Crystal & Theory & Volume [Å^3/atom] & measured \\
\hline
wurtzite indium antimonide & DFT-LDA & 33.8 & InSb (F-43m): volume 33.85 Å³/atom (diffraction) \\